Calculated properties

[GGA-PBE] YAuO2 [P63/mmc]: volume = 16.8 A^3/atom
[r²SCAN] monoclinic Ni3Sn2Bi2 [C2/m], -3% biaxial strain parallel to (010): volume = 18.7 A^3/atom
[PET-MAD-S 1.6 (machine-learned potential)] trigonal ZrTi2N3 [P-3m1]: volume = 10.4 A^3/atom
[WC] cubic Ni2MnTl [Fm-3m]: volume = 13.7 A^3/atom
[GGA-PBE] monoclinic HfSnO4 [P2/c], -1.2% biaxial strain parallel to (010): volume = 14.1 A^3/atom
[LDA] rhombohedral K2Li2AsBr [R3m], at p = 0.5 GPa: volume = 29.6 A^3/atom
[r2SCAN+D3(BJ)] double perovskite Ca2TiSiO6, +4.5% biaxial strain parallel to (001): volume = 10.7 A^3/atom; vs experiment: unstrained Ca2TiSiO6 (Fm-3m): volume = 10.17 Å³/atom (diffraction)
[GGA-PBEsol] Ruddlesden–Popper Sr3Ir2O7 [Ccce], -2% [100] uniaxial strain: volume = 12.9 A^3/atom
[r²SCAN] wurtzite indium(III) antimonide: volume = 35.2 A^3/atom; vs experiment: InSb (F-43m): volume = 34.12 Å³/atom (diffraction)
[LDA] orthorhombic WZrSe4 [Pmn21]: volume = 21.4 A^3/atom
[PET-OMat-S (machine-learned potential)] monoclinic HfZrS4 [P21/m]: volume = 20.3 A^3/atom
[PBE+D4] Cu2NBr [P-4m2]: volume = 16.2 A^3/atom
[GGA-PBEsol] wurtzite gallium(III) arsenide, -1.5% biaxial strain parallel to (0001): volume = 22.5 A^3/atom; vs experiment: unstrained GaAs (F-43m): volume = 22.59 Å³/atom (diffraction)
[GGA-PBE] AlSn [P-6m2], -4.5% uniaxial strain along [0001]: volume = 24.8 A^3/atom
[r²SCAN] monoclinic Na6ZnSn2 [C2/m]: volume = 27.9 A^3/atom; vs experiment: volume = 28.26 Å³/atom (293 K, diffraction)
[GFN1-xTB (tight binding)] monoclinic Sn2GeSi [Cm], -0.8% [100] uniaxial strain: volume = 27.7 A^3/atom
[GGA-PBE] AgBiF4 [R-3m]: volume = 16.4 A^3/atom
[rev-vdW-DF2] trigonal PtSnWSe6 [P3m1], at p = 0.5 GPa: volume = 22.5 A^3/atom
[r²SCAN] Ta3V3C2N [P3]: volume = 12.2 A^3/atom
[GGA-PBEsol] rhombohedral SnGeSi3 [R3m], +2% biaxial strain parallel to (0001): volume = 23.9 A^3/atom
[rigid-ion Morse (force field)] Ca2ZrTiO6 [P4/mmm]: volume = 12.7 A^3/atom
[PET-OMat-S (machine-learned potential)] tetragonal Hf2GeSiSe2 [P-4m2]: volume = 18.6 A^3/atom
[GGA-PBEsol] hexagonal EuAgBi [P63/mmc], +3% biaxial strain parallel to (0001): volume = 26.9 A^3/atom; vs experiment: unstrained EuAgBi (P63/mmc): volume = 27.94 Å³/atom (diffraction)
[optB88-vdW] TaNbO5 [Pm]: volume = 14.2 A^3/atom